PET-OMat-S (machine-learned potential) predicts that K5NBr2 in P4/mmm, No. 123 (at 1 GPa) has an average volume per atom of 32.3 Å³/atom.
DFT (PBEsol) predicts that In3Ga4P7 in R3m has a theoretical smallest valence-to-conduction band gap at the same k-point of 0.732 eV.
PET-MAD-S 1.6 (machine-learned potential) predicts that Zr5Al2C3 in R-3m, No. 166 ((0001) in-plane biaxial strain of +1%) has an average volume per atom of 16.8 Å³/atom.
DFT (PBE) gives B20 cobalt monosilicide in P2_13, No. 198 ((001) in-plane biaxial strain of +1%) (remark: without LO-TO splitting) a highest optical phonon frequency at Γ of 419 cm-1. As measured, unstrained CoSi (P213) has a highest zone-centre phonon of 420 cm⁻¹ (single crystal, infrared reflectivity).
DFT (PBEsol) predicts that Y2O3 (yttrium sesquioxide) in R-3c, No. 167 (+1.5% biaxial strain in (0001), no Poisson relaxation) has a strain-induced change in total energy of 7.986 meV/atom and a half-trace of the in-plane stress tensor (compression negative) of 5.714 GPa.
SevenNet-0 (machine-learned potential) gives PbSrTi2O6 in Fm-3m, No. 225 a longitudinal acoustic velocity (polycrystalline average) of 6.649 km/s, a polycrystalline transverse sound velocity of 3.749 km/s and a θD from elastic constants of 536.5 K.
DFT (PBE) gives La3AgSiS7 in P6_3, No. 173 an a of 10.49 Å, a lattice parameter c of 5.835 Å, a ρ_calc of 4.641 g/cc, an average nearest-neighbour interatomic distance of 2.440 Å, a min. La–1NN distance of 2.926 Å and a maximum distance from La to its first-shell neighbors of 3.734 Å. When La3AgSiS7 (P63) is measured, a = 10.421, c = 5.785 Å (293 K, diffraction).
rigid-ion Morse (force field) predicts that BaSrTi2O6 (BST 50/50) in P4/mmm, No. 123 (ε_[001] = -1.5%, uniaxial) has a strain-induced change in total energy of 1.386 meV/atom and a longitudinal stress in uniaxial tension (+) or compression (−) of -2.391 GPa.
rVV10 gives Au in Fm-3m a bulk modulus B of 136 GPa. In experiments on Au (Fm-3m), the bulk modulus is 171 GPa (isothermal).
optB88-vdW predicts that MoAs2 (molybdenum diarsenide) in Pa-3, No. 205 (remark: doubtful: it includes the strain energy of another functional's geometry) has a formation energy per atom of 0.36 eV atom⁻¹.
DFT (PBEsol) predicts that NbMoCSi in Pmm2, No. 25 has a ρ_calc of 7.142 g/cc, an average nearest-neighbour interatomic distance of 2.292 Å, an a of 2.836 Å, a unit-cell edge length b of 2.856 Å, a lattice parameter c of 6.572 Å and an average nearest-neighbor distance at the 4-coordinate Mo site of 2.167 Å.
DFT (PBEsol) gives La8Te in P-62m an average volume per atom of 33.8 Å³/atom.